delafossite AgInO2 in R-3m (+2.4% uniaxial strain along [1-100]) was studied in HSE06 hybrid DFT, where its calculated lowest direct bandgap equals 2.495 eV, its energy difference ΔE with respect to the unstrained lattice equals 3.747 meV per atom and its uniaxial stress (tension positive) equals 3.363 GPa. When unstrained AgInO2 (3-layer polytype, R-3m) is measured, the smallest direct gap is 3.0 eV (powder, diffuse reflectance).